Simulation summary

1. tetragonal Au1 Hf3 (P4/mmm): MGGAC density of states within about 0.4 eV of the Fermi energy 0.798 states/eV per atom
2. SnGeSe4 (I-4), 3 + 3 superlattice: HSE06 optical absorption threshold at 10 per micron 2.820 eV, reflectivity R(λ = 589 nm) 23.13 %, real part of the complex refractive index at 589 nm 2.853, optical extinction coefficient at a wavelength of 589 nm 0.000, real part of the complex refractive index at 193 nm 1.818, optical extinction coefficient at a wavelength of 193 nm 1.807
3. hexagonal Al2 As1 Sb1 (P-6m2), superlattice with a 1 + 1 repeat: PET-OMAD-S (machine-learned potential) Debye temperature (elastic) 250.6 K
4. orthorhombic C2 Nb1 V1 (Pmmn), superlattice with a 2 + 2 repeat: r²SCAN ρ 6.861 g/cm^3, mean nearest-neighbor separation 2.120 angstrom, a-axis lattice constant 3.063 angstrom, lattice constant b 4.344 angstrom, cell length c 6.107 angstrom, average distance between Nb and its 6 nearest neighbours 2.198 angstrom
5. trigonal Ca1 O2 Sr1 (P-3m1), superlattice with a 3 + 3 repeat: r²SCAN volume 15.5 A^3/atom
6. tetragonal O1 S1 Te2 U2 (P-4m2), superlattice with a 1 + 1 repeat: r²SCAN volume 23.1 A^3/atom
7. MnAsTe2 (R-3m), 1 + 1 superlattice: TM volume 23.7 A^3/atom
8. orthorhombic CrB: PET-OMat-S (machine-learned potential) volume 8.3 A^3/atom [measured: volume = 8.55 Å³/atom (diffraction)]
9. hexagonal B4 Hf1 Zr1 (P6/mmm), superlattice with a 2 + 2 repeat: PET-OMat-S (machine-learned potential) volume 10.1 A^3/atom
10. Ba2Ga6SiGe (Amm2), 1 + 1 superlattice: r²SCAN (remark: doubtful) density of states within about 0.4 eV of the Fermi energy 0.218 states/eV per atom
11. orthorhombic Ag4 Ga1 In1 (Amm2), superlattice with a 1 + 1 repeat: r2SCAN+SOC (remark: doubtful: it includes the strain energy of another functional's geometry) formation enthalpy -0.01 eV/atom
12. monoclinic Cu1 In1 S1 Se1 (Pm), superlattice with a 2 + 2 repeat: r²SCAN volume 22.8 A^3/atom
13. monoclinic Hg2 Mg1 Se4 Te2 Zn3 (Cm): PBEsol (remark: doubtful: the gap is so narrow that the bands may be inverted) electron band mass 0.05 mₑ
14. tetragonal Hf2 Rh1 Ru1 (P4/mmm), superlattice with a 1 + 1 repeat: RPA@r2SCAN (remark: doubtful: it includes the strain energy of another functional's geometry) formation enthalpy -0.82 eV/atom
15. theta-TaN: AM05 density of states within about 0.4 eV of the Fermi energy 0.063 states/eV per atom
16. orthorhombic Rh1 Ta1 (Pmma): HSE06 density of states within about 0.4 eV of the Fermi energy 0.633 states/eV per atom